Q: What does PBE give for Ni3O4 spinel (+1.2% shear strain between [001] and [110])?
A: The near-Fermi-level density of states (DOS, window half-width ≈ 0.4 eV) is 0.619 states/eV per atom.

Q: What does revTPSS give for MnP-type NiSi?
A: The near-Fermi-level density of states (DOS, window half-width ≈ 0.4 eV) is 0.264 states/eV per atom.

Q: What does optB88-vdW give for VMoS3Te (Pmn21) (remark: doubtful)?
A: The near-Fermi-level density of states (DOS, window half-width ≈ 0.4 eV) is 0.510 states/eV per atom.

Q: What does r2SCAN+D3(BJ) give for Pt3TiSSe7 (Pm) (at 1 GPa)?
A: The near-Fermi-level density of states (DOS, window half-width ≈ 0.4 eV) is 0.184 states/eV per atom.

Task: estimate the PBE result for MoHfS5 (Pmn21) (on the lattice of TiMoS5).
Answer: near-Fermi-level density of states (DOS, window half-width ≈ 0.4 eV) 0.455 states/eV per atom

Task: estimate the PBEsol result for Al4TaTi (Imma) (+3% uniaxial strain along [010], other dimensions held).
Answer: near-Fermi-level density of states (DOS, window half-width ≈ 0.4 eV) 0.505 states/eV per atom, E_strain 8.899 meV atom⁻¹ and longitudinal stress in uniaxial tension (+) or compression (−) 5.932 GPa

Q: What does revPBE give for Mn2Ti (P63/mmc) (-2% biaxial strain in the (0001) plane)?
A: The near-Fermi-level density of states (DOS, window half-width ≈ 0.4 eV) is 1.271 states/eV per atom.

Q: What does r2SCAN+D3(BJ) give for W3NbS8 (Pmm2) (+3.6% biaxial strain in the (010) plane)?
A: The near-Fermi-level density of states (DOS, window half-width ≈ 0.4 eV) is 0.200 states/eV per atom, the E_strain is 40.37 meV atom⁻¹ and the average in-plane stress (tensile positive) is 9.370 GPa.

Q: What does PBEsol give for Si6CGe5 (P3m1) (at 2 GPa)?
A: The near-Fermi-level density of states (DOS, window half-width ≈ 0.4 eV) is 0.085 states/eV per atom.

Q: What does PBE give for Mn5Ge3 (P63/mcm) (on the lattice of Mn5Si3)?
A: The near-Fermi-level density of states (DOS, window half-width ≈ 0.4 eV) is 0.872 states/eV per atom, the spin polarization near E_F is -2.14 % and the max. atomic spin moment m_s is 2.741 μ_B.
When Mn5Ge3 (P63/mcm) is measured, the ordered moment is 3.32 μB (for Mn, roughly, the larger of two Mn sites, at 5 K, by neutron diffraction, on a powder).

Q: What does PBEsol give for SbVSe2Te2 (P2/m) (+1% biaxial strain in the (100) plane)?
A: The near-Fermi-level density of states (DOS, window half-width ≈ 0.4 eV) is 0.490 states/eV per atom, the max. atomic spin moment m_s is 1.099 μ_B and the average in-plane stress (tensile positive) is 0.875 GPa.

Task: estimate the optB86b-vdW result for MoNi6Si6 (P6/mmm) (remark: doubtful).
Answer: near-Fermi-level density of states (DOS, window half-width ≈ 0.4 eV) 0.422 states/eV per atom